Calculated properties

| compound | symmetry | system | expt. | method | calculated smallest direct gap [eV] |
|---|---|---|---|---|---|
| rhombohedral lead zirconate titanate 50/50 | R3m | - | - | revPBE | 2.821 |
| 2H-WSSe | P63mc | - | WSSe (alloy, P63/mmc): optical gap = 1.77 eV (1 layer, micro-photoluminescence peak) | HSE06@PBE | 2.262 |
| Rb2NaAlF6 | Fm-3m | on the lattice of K2NaAlF6 | - | r²SCAN | 8.769 |
| cubic strontium gallium tantalate | Fm-3m | - | - | LDA | 3.925 |